DFT results

crystal  symmetry  system  theory  remark  result  experiment
CoNbGe2  P4/nmm  (100) surface, 12.9 Å film  r²SCAN+rVV10  -  DOS near E_F (about ±0.2 eV) 0.533 states/eV per atom  -
TiS  P63/mmc  -  AM05  -  DOS near E_F (about ±0.2 eV) 0.630 states/eV per atom; Fermi-surface average of v_F 2.777 10⁵ m/s  -
hexagonal TiZnGa intermetallic  P63/mmc  Cd dopant on a Zn site, with 25% cadmium  GGA-PBEsol  doubtful: the average over energy may be far from the value at the Fermi level itself, and can even change the other way  DOS near E_F (about ±0.4 eV) 0.519 states/eV per atom  -
In3Ga2Te3Se2  I4/mmm  (100) surface, 8.3 Å film  GGA-PBEsol  -  E_vac − E_F 4.69 eV  -
tetragonal Ag3Cu2 intermetallic  P4/mmm  (101) surface, 11.1-Å-thick slab  GGA-PBEsol  -  surface energy per unit area 1.39 J/m²  -
tetragonal BaCuSeF  P4/nmm  -  HSE  -  lattice constant a 4.240 angstrom; c 9.200 angstrom; calculated density 6.002 g/cc; ⟨d_NN⟩ 2.591 angstrom; minimum atomic pair distance r_min 2.548 angstrom  a = 4.239, c = 9.122 Å
Ca2Al2O5  Ima2  Au substituting for Al (6-fold site), 1 in 8  GGA-PBEsol  -  theoretical largest energy gap near the Fermi level 2.122 eV; theoretical highest occupied to lowest unoccupied eigenvalue gap 2.122 eV  -
monoclinic HfPt2S3Se3  Cm  -  SCAN+rVV10  doubtful: it includes the strain energy of another functional's geometry  ΔE_f -0.85 eV/atom  -
antiperovskite Ni3ZnC  -  Li dopant on a Zn site, site fraction 1/8  r²SCAN  -  lattice constant a 3.737 angstrom; average distance from the dopant site to its 12 nearest neighbors 2.817 angstrom; atomic volume change ΔΩ/Ω_0 0.391 %  -
monoclinic Li2MnTeO6  C2  -  r²SCAN  -  orientationally averaged effective hole mass (harmonic average) 3.288 m₀; highest spin moment of any atom 2.622 μB  -
tetragonal Zr5Fe4Co intermetallic  P4/mmm  (110) surface, 8.9-Å-thick slab  r²SCAN  -  DOS near E_F (about ±0.2 eV) 0.916 states/eV per atom; spin polarization near the Fermi level -31.39 %; highest spin moment of any atom 2.523 μB  -
Au5In  P4/mmm  -  r²SCAN  -  lattice constant a 3.606 angstrom; c 8.518 angstrom  -
orthorhombic MgScNi intermetallic  Cmcm  (001) surface, 7.5-Å-thick slab  r²SCAN+rVV10  -  E_vac − E_F 3.70 eV  -
monoclinic gold iodide AuI  C2/m  2D form, 2-layer slab  rVV10  -  theoretical smallest valence-to-conduction band gap at the same k-point 1.445 eV  -
orthorhombic Ta3Pd intermetallic  Cmmm  (010) surface, 11.0-Å-thick slab  HSE  -  theoretical energy gap 0.00 eV  -
barium aluminum tin hydride BaAlSnH  -  film with its surfaces parallel to the (11-20) planes, around 11 Å in thickness, indices relative to the ordered structure's axes, outermost H exchanged for Cl  HSE  -  electron affinity χ 3.51 eV  -
PdNiCu4 intermetallic  -  film with its surfaces parallel to the (110) planes, ca. 9 Å thick  HSE  -  DOS near E_F (about ±0.2 eV) 0.307 states/eV per atom  -
tetragonal CaSc4Ga5 intermetallic  P4/mmm  (101) surface, 9.9-Å-thick slab  r²SCAN+D3(BJ)-ATM+SOC  -  DOS near E_F (about ±0.2 eV) 0.566 states/eV per atom  -
monoclinic MnPd3Pt2 intermetallic  C2  -  BLYP  not the ground state; doubtful: it includes the strain energy of another functional's geometry  ΔE_mix vs. C2/m MnPt5 and C2/m MnPd5 -26.60 meV per atom  -
triclinic Bi3Sb3S2Te7  P1  Se dopant on a Te site (site 1 of 7), site fraction 1/14  rVV10  -  theoretical largest energy gap near the Fermi level 0.388 eV; theoretical highest occupied to lowest unoccupied eigenvalue gap 0.388 eV  -
tetragonal CoPtCu2 intermetallic  P4mm  Al dopant on a Pt site, site fraction 1/8  PET-OMat-S (machine-learned potential)  -  substitution energy E_sub -1.19 eV  -
rhombohedral sodium gadolinium selenide NaGdSe2 (11-20) surface  R-3m  8.3-Å-thick slab  HSEsol  -  electron affinity χ 2.72 eV  -
orthorhombic Pt3Au intermetallic  Pmmm  -  HSE  -  DOS near E_F (about ±0.2 eV) 0.914 states/eV per atom; Fermi-surface average of v_F 4.211 10⁵ m/s  -
trigonal Ge3Si2C (11-20) surface  P3m1  9.3-Å-thick slab  GGA-PBEsol  -  electron affinity χ 4.53 eV  -